According to r²SCAN, AsNiS (#198) (NM calculation) has a rigidity modulus of 67 GPa and an E-modulus of 168 GPa. At the r²SCAN level, InLiNa (#82) shows a ΔH$_{f}$ of -0.22 eV atom⁻¹. At the r2SCAN+rVV10 level, ordered MgTe$_{0.2}$Se$_{0.6}$S$_{0.2}$ (#1) shows a crystal density of 3.24 g/cm³, a formation energy with respect to competing phases of 39 meV atom⁻¹ and a cohesive energy of 3.67 eV atom⁻¹. At the HSEsol level, KAgCl3 (I4/m) shows a magnetic moment per atom of 0.00 μ_B/atom. According to PBE, Lu$_{3}$P$_{4}$Y$_{2}$ (#166) has a crystal density of 6.55 g/cm³, a formation energy with respect to competing phases of 33 meV atom⁻¹, a cohesive energy of 5.28 eV atom⁻¹ and a DOS at E$_{F}$ of 0.32 per eV per atom. According to r²SCAN, ordered Mg$_{2.5}$Cd$_{0.5}$Bi$_{2}$ (#115) has a crystal density of 5.61 g/cm³, a formation energy with respect to competing phases of 16 meV atom⁻¹ and a cohesive energy of 2.13 eV atom⁻¹. According to HSE06, FeSSe (#198) has a calculated energy band gap of 1.84 eV. At the r²SCAN level, CrSe$_{2}$Zn (#156) shows a maximum magnetic moment on an individual atom of 3.59 μ_B, a saturation magnetisation μ_0M_s of 0.54 T, a spin polarization ratio at the Fermi energy (absolute value) of 100 % and a ferromagnetic stabilization energy relative to the lowest competing magnetic order of 21 meV per magnetic atom. According to r²SCAN, CoSn$_{2}$ (#140) has a maximum magnetic moment on an individual atom of 0.59 μ_B, a saturation magnetisation μ_0M_s of 0.00 T, a spin polarization ratio at the Fermi energy (absolute value) of 0.0 % and a ferromagnetic stabilization energy relative to the lowest competing magnetic order of -18 meV per magnetic atom. According to r²SCAN, B$_{4}$CrU (#55) has a volume of 9.8 Å³/atom. At the r2SCAN+rVV10 level, CoTiO2(OH)3 (P1) (no spin) shows a ΔH$_{f}$ of -1.79 eV atom⁻¹. At the r2SCAN+rVV10 level, Cl$_{6}$RbTa (#225) shows a ΔH$_{f}$ of -1.77 eV atom⁻¹. As measured, Cl6RbTa (phase not stated) has a formation enthalpy of -1363.9 kJ/mol (single crystal, 298 K). At the r2SCAN+D4 level, Cl$_{2}$S (#4) shows a calculated energy band gap of 1.97 eV. At the r2SCAN+U level, Cr3Th2O13 (R32) shows a crystal density of 3.87 g/cm³ and a formation energy with respect to competing phases of 89 meV atom⁻¹. At the PBE level, CuGaI$_{4}$ (#82) shows a calculated lowest direct bandgap of 1.72 eV. At the r²SCAN level, Co$_{3}$ReZr$_{2}$ (#194) shows a maximum magnetic moment on an individual atom of 1.46 μ_B, a saturation magnetisation μ_0M_s of 0.00 T, a spin polarization ratio at the Fermi energy (absolute value) of 0.0 % and a ferromagnetic stabilization energy relative to the lowest competing magnetic order of -33.6 meV per magnetic atom. At the PBE level, Ti4W3Os5Si6 (C2) shows a volume of 14.5 Å³/atom. At the r²SCAN level, BaS$_{3}$Zr (#36) shows a calculated energy band gap of 0.33 eV. When BaS3Zr (distorted perovskite, Pnma) is measured, the band gap is 1.85 eV (ceramic, optical measurement). According to r²SCAN, GeMn$_{4}$P$_{3}$Sr$_{2}$ (#156) has a maximum magnetic moment on an individual atom of 3.95 μ_B, a saturation magnetisation μ_0M_s of 0.04 T, a spin polarization ratio at the Fermi energy (absolute value) of 22 % and a ferromagnetic stabilization energy relative to the lowest competing magnetic order of -275 meV per magnetic atom. At the PBE level, Hg$_{2}$Na$_{3}$ (#136) shows a volume of 28.5 Å³/atom. In experiments on it, the volume is 28.31 Å³/atom (diffraction). According to r²SCAN, Li3Ga3Te2O12 (P2) has a calculated energy band gap of 3.29 eV. According to r2SCAN+rVV10, brownmillerite-type Fe$_{2}$O$_{5}$Sr$_{2}$ (#46) has a magnetic moment per atom of 0.00 μ_B/atom. According to PBE, BaClI (#62) has a crystal density of 4.64 g/cm³, a formation energy with respect to competing phases of -19 meV atom⁻¹ and a cohesive energy of 3.79 eV atom⁻¹. In the lab, BaClI (Pnma) shows a density of 4.6 g/cm³ (Eu-doped). According to PBE, BLiO$_{6}$Si$_{2}$ (#122) has a bulk modulus K of 66 GPa.